Computed values

[HSE06] NiPdAuZn3 in I4/mmm, biaxially strained by +1.5% in the (110) plane: calculated E_gap = 0.00 eV
[rev-vdW-DF2] arsenic monosulfide (AsS) in C2/c: lattice constant a = 10.07 Å, lattice constant b = 8.733 Å, c-axis length = 9.288 Å, volumetric mass density = 3.575 g/cc, average distance from each atom to its closest neighbor = 2.275 Å, β angle of the conventional unit cell = 103.4 degrees; vs experimental value: a = 9.962, b = 9.313, c = 8.871 Å (beta (high-temperature polymorph), monoclinic C2/c, single crystal, single-crystal X-ray diffraction, on the paper's own axes); AsS (realgar, P21/c): density 3.6 g/cm³